Calculated properties

We ran r2SCAN on CuSrSeF (space group P4/nmm) (-2% uniaxial strain along [110]) and found that its calculated smallest direct gap is 1.772 eV. When CuSrSeF (P4/nmm) is measured, the band gap is 2.8 eV (film, UV-vis-NIR optical transmission).
We ran r2SCAN on GaCuPdRu (space group Pmmm) and found that its volume is 13 Å³ per atom.
We ran optB88-vdW on monoclinic InSe (+1.12% shear strain between [010] and [100]) and found that its calculated band gap is 0.6 eV. When unstrained InSe (layered) is measured, the band gap is 1.29 eV (indirect).
We ran MACE-MPA-0+D3(BJ) (machine-learned potential) on I2Br (space group C2) (remark: without LO-TO splitting) and found that its highest zone-center phonon frequency is 176 cm⁻¹.
We ran r2SCAN on Al₂InSc₂N₅ (space group C2/m) (+1% biaxial strain in the (001) plane) and found that its lowest optical phonon at the zone centre (negative if imaginary) is 58.69 cm⁻¹, its mean electronic relative permittivity is 7.080 and its long-wavelength refractive index (mean over directions) is 2.661.
We ran rev-vdW-DF2 on cubic antiperovskite SnCa₃O (-1.5% uniaxial strain along [111]) and found that its volume is 22 Å³ per atom. When unstrained SnCa3O (Pm-3m) is measured, the volume is 22.59 Å³/atom (diffraction).
When Al₆GaP₄As₃ (space group R3m) is calculated with PBEsol, the static dielectric constant is 11.
When PbCaNa₂Cl₆ (space group R3) is calculated with PBEsol, the formation energy is -1.8 eV per atom.
We ran TM on YSH (space group P-6m2) and found that its volume is 15 Å³ per atom.
When MgZn2Te3 (space group Imm2) is calculated with PBEsol (remark: without LO-TO splitting), the highest zone-center phonon frequency is 260 cm⁻¹.
We ran PET-MAD-S 1.6 (machine-learned potential) on zinc-blende ZnTe (-1.5% biaxial strain in the (001) plane) and found that its mean lattice thermal conductivity at 300 K is 32.02 W/(m K), its lattice thermal conductivity across the c axis at 300 K is 31.75 W/(m K), its lattice thermal conductivity along the c axis at 300 K is 32.58 W/(m K) and its mean lattice thermal conductivity at 300 K with a single isotope of each element is 33.80 W/(m K). Measurements on unstrained ZnTe (F-43m) find a thermal conductivity of 13.21 W/(m K) (295 K, photopyroelectric diffusivity and effusivity). Measurements on unstrained ZnTe (cubic, F-43m) find a thermal conductivity of 0.18 W/(cm K) (300 K).
When HfMn₂GeN₄ (space group Cm) is calculated with r2SCAN (remark: not the ground state), the net magnetic moment is 1.2 μB per atom.
When ScSe₂ (space group P1̄) is calculated with r2SCAN+SOC, the volume is 24 Å³ per atom.
We ran r2SCAN on LiNaTe (space group F4̄3m) and found that its volume is 28 Å³ per atom. Measurements on LiNaTe (Pnma) find a volume of 25.07 Å³/atom (diffraction).
When HgSb₂Se₂Cl₂ (space group C2/m) is calculated with optB88-vdW, the hole mass (harmonic mean over directions) is 0.094 m_e, the shear modulus (Hill average) is 10.97 GPa, the Young's modulus (Hill average) is 29.34 GPa, the Poisson's ratio (Hill average) is 0.337 and the longitudinal speed of sound in a polycrystal is 2.764 km/s.
When Al₄Ba₃O₉ (space group R3̄m) is calculated with PBEsol (remark: doubtful), the hole mass (harmonic mean over directions) is 1.165 m_e.
When TiHf₃O₈ (space group C2/m) (-2.4% biaxial strain in the (001) plane, other dimensions held) is calculated with r2SCAN+D3(BJ) (remark: without LO-TO splitting), the highest zone-center phonon frequency is 861 cm⁻¹.
When Zn₂LaMg₂ (space group I4/mmm) (-3% biaxial strain in the (110) plane, other dimensions held) is calculated with PBEsol, the density of states within about 0.2 eV of the Fermi level is 0.884 states/eV per atom, the energy relative to the unstrained cell is 17.26 meV/atom and the mean in-plane stress, positive in tension is -4.328 GPa.
When BAl₄As₄Sb (space group I4̄m2) (+4.5% shear strain between [100] and [001]) is calculated with HSE06, the mean distance to the nearest neighbour is 2.383 Å, the shortest distance from B to its first shell of neighbours is 2.217 Å and the longest distance from B to its first shell of neighbours is 2.304 Å.
We ran TPSS on ZrN (space group P-62m) and found that its calculated band gap is 0.0 eV. Experimentally, ZrN (Fm-3m) has a band gap of 0 eV (a metal, no gap).
We ran HISS on FeCo2InGa3 (space group C2/m) and found that its net magnetic moment is 0.8 μB per atom.
We ran r2SCAN on Ag3NbS2TeSe (space group Cm) (-2% biaxial strain in the (001) plane) (remark: without LO-TO splitting) and found that its highest zone-center phonon frequency is 391 cm⁻¹.
We ran HSEsol on Ca₂LiNaSbP (space group Pm) and found that its shear modulus (Hill average) is 12.26 GPa, its Young's modulus (Hill average) is 33.03 GPa, its highest zone-centre vibration of the computed cell is 346.3 cm⁻¹, its Poisson's ratio (Hill average) is 0.347, its longitudinal speed of sound in a polycrystal is 4.422 km/s and its transverse speed of sound in a polycrystal is 2.140 km/s.
We ran MACE-MPA-0 (machine-learned potential) on PtIrTi₄ (space group P4/mmm) and found that its volume is 16 Å³ per atom.